Computed values

r²SCAN+D3(BJ) predicts that C₈H₁₂P₄ in P-1 has a computed smallest valence-to-conduction band gap at the same k-point of 2.285 eV.
r²SCAN+rVV10 gives HfO₆Pb₂Sr in F-43m (constrained to the CaHfPb₂O₆ lattice) a computed smallest valence-to-conduction band gap at the same k-point of 3.313 eV.
DD-RSH-CAM gives H-type La₂O₇Si₂ ([010] axis strained uniaxially by -0.8%) a computed smallest valence-to-conduction band gap at the same k-point of 8.645 eV.
In the lab, LaLuO3 (Pnma) shows an optical gap of 5.6 eV (at an unstated temperature, on a single crystal). HSE06@PBE predicts that LaLuO₃ in P3m1 ([11-20] axis strained uniaxially by -1.5%) has a computed smallest valence-to-conduction band gap at the same k-point of 6.270 eV.
PBEsol+D3 predicts that Cd₂MgTe₃ in Imm2 has a computed smallest valence-to-conduction band gap at the same k-point of 1.175 eV.
r²SCAN+D3(BJ) predicts that AsF₆NS₂ in C2/m (at a pressure of 8 GPa) has a computed smallest valence-to-conduction band gap at the same k-point of 1.807 eV.
Experiment gives unstrained NO2SrTa (I4/mcm) an optical gap of 2.1 eV (powder, diffuse reflectance onset). CAM-B3LYP gives NO₂SrTa in Ima2 (ε_biax = -4.5% in the (001) plane, all other strains zero) a computed smallest valence-to-conduction band gap at the same k-point of 4.773 eV.
HSE06 hybrid DFT predicts that Hg₂Mg₂Te₅Zn in I-4m2 ((001) plane strained biaxially by +2%) has a computed smallest valence-to-conduction band gap at the same k-point of 1.261 eV.
HSE06 hybrid DFT gives Zr3WN6 in Cmc21 a computed smallest valence-to-conduction band gap at the same k-point of 2.939 eV.
r2SCAN meta-GGA gives Ba3In2P4 in C2/c a computed smallest valence-to-conduction band gap at the same k-point of 1.530 eV.
DSH gives C₁₈H₈N₄O₂ in C2/m (at a pressure of 4 GPa) a computed smallest valence-to-conduction band gap at the same k-point of 3.065 eV.
In experiments on unstrained O2Ti (anatase, I41/amd), the smallest direct gap is 3.5 eV. HSE06 hybrid DFT predicts that anatase O₂Ti (shear strain of +2.25% between the [001] and [110] directions) has a computed smallest valence-to-conduction band gap at the same k-point of 4.022 eV, a strain energy per atom of 0.941 meV/atom and a shear stress τ of 1.165 GPa.
SOGGA11 predicts that FNS₃ in Pc has a computed smallest valence-to-conduction band gap at the same k-point of 2.318 eV.
r2SCAN meta-GGA gives HfO₈Zr₃ in C222 (constrained to the HfTi₃O₈ lattice) a computed smallest valence-to-conduction band gap at the same k-point of 4.801 eV.
In experiments on unstrained BaO (NaCl type, Fm-3m), the smallest direct gap is 3.98 eV (single crystal, 2 K, direct gap at X point). r²SCAN+D4 gives NiAs-type BaO in P63/mmc (-2% biaxial strain in the (10-10) plane) a computed smallest valence-to-conduction band gap at the same k-point of 2.850 eV.
r²SCAN-L predicts that Al₂LaLuO₆ in P-3m1 (at a pressure of 10 GPa) has a computed smallest valence-to-conduction band gap at the same k-point of 4.285 eV.
HSE06 hybrid DFT predicts that Al6GaP4As3 in R3m (+1.6% biaxial strain in the (0001) plane) has a computed smallest valence-to-conduction band gap at the same k-point of 2.469 eV, a strain energy per atom of 6.199 meV/atom and a ⟨σ∥⟩ (tension positive) of 2.884 GPa.
r²SCAN+D4 gives C₈H₈N₁₈O₈ in P-1 ((001) plane strained biaxially by -1%) a computed smallest valence-to-conduction band gap at the same k-point of 1.944 eV.
GW (G0W0 from r²SCAN) predicts that F₆TiZn in Fm-3m (at a pressure of 12 GPa) has a computed smallest valence-to-conduction band gap at the same k-point of 8.523 eV.
vdW-DF3-opt2 predicts that C₈H₆N₂O₂S₄ in P-1 has a computed smallest valence-to-conduction band gap at the same k-point of 1.152 eV.
WC predicts that HfO₅W in Pm has a computed smallest valence-to-conduction band gap at the same k-point of 1.671 eV.
As measured, MnO2 (P42/mnm) has a band gap of 0.26 eV (β). r2SCAN meta-GGA predicts that β-MnO₂ in P4₂/mnm has a computed smallest valence-to-conduction band gap at the same k-point of 0.381 eV.
HSE06 hybrid DFT predicts that AlGaN₃Y in Imm2 has a computed smallest valence-to-conduction band gap at the same k-point of 2.643 eV.
r²SCAN0 predicts that BaCaO₄Sn in Cmc2₁ has a computed smallest valence-to-conduction band gap at the same k-point of 5.655 eV.
rev-vdW-DF2 predicts that B₂CaF₈ in P-3m1 ((0001) plane strained biaxially by +0.8%) has a computed smallest valence-to-conduction band gap at the same k-point of 7.681 eV.
B3LYP gives Se₅Te₃Zn₈ in Cm a computed smallest valence-to-conduction band gap at the same k-point of 2.055 eV.
M08-SO gives C18H15NO2 in P21 a computed smallest valence-to-conduction band gap at the same k-point of 7.259 eV.
TASK predicts that C26H8F4N4S2 in P21/c (at 1 GPa) has a computed smallest valence-to-conduction band gap at the same k-point of 0.409 eV.
In experiments on BN (hexagonal (h-BN), P63/mmc), the smallest direct gap is 6.4 eV (film, 300 K, photocurrent spectroscopy). DFT-LDA gives rhombohedral BN (shear strain of +4.5% between the [1-100] and [11-20] directions) a computed smallest valence-to-conduction band gap at the same k-point of 4.570 eV.
DSH predicts that AsCl₃ in R-3 (at a pressure of 4 GPa) has a computed smallest valence-to-conduction band gap at the same k-point of 5.529 eV.
DFT-LDA predicts that MgSe₂Zn in P3m1 has a computed smallest valence-to-conduction band gap at the same k-point of 1.566 eV.
rev-vdW-DF2 gives C₆H₁₀Cl₄N₄Pt in P-1 a computed smallest valence-to-conduction band gap at the same k-point of 2.344 eV.